DFT results

Within BLYP, gray As (remark: it relaxed far from the starting structure) is found to have a V/N of 59.7 Å3/atom. Measurements on As (R-3m) find a volume of 21.33 Å³/atom (78 K, diffraction).

yellow-phase PbCsI3 was studied in r2SCAN-L, where its V/N equals 46.2 Å3/atom. In experiments on it, the volume is 47.46 Å³/atom (295 K, diffraction).

tetragonal InCsCl3 (I4/m) was studied in LAK, where its V/N equals 32.9 Å3/atom.

Within r2SCAN, NdB4 (P4/mbm) is found to have a V/N of 10.8 Å3/atom. When it is measured, the volume is 10.56 Å³/atom (diffraction).

Within optB86b-vdW, orthorhombic SnCsI3 (Pnma) (remark: it relaxed far from the starting structure) is found to have a V/N of 45.5 Å3/atom. In experiments on SnCsI3 (Pnma), the volume is 43.59 Å³/atom (300 K, diffraction).

A15 SnV3 was studied in optB86b-vdW, where its V/N equals 14.9 Å3/atom. As measured, it has a volume of 15.23 Å³/atom (diffraction).

Within vdW-DF-cx, trigonal FeBr2 (P-3m1) is found to have a V/N of 23.8 Å3/atom. When FeBr2 (P-3m1) is measured, the volume is 25.63 Å³/atom (293 K, diffraction).

Within r2SCAN, orthorhombic CrCs2O4 (Pnma) is found to have a V/N of 21.3 Å3/atom. Experiment gives it a volume of 20.71 Å³/atom (diffraction).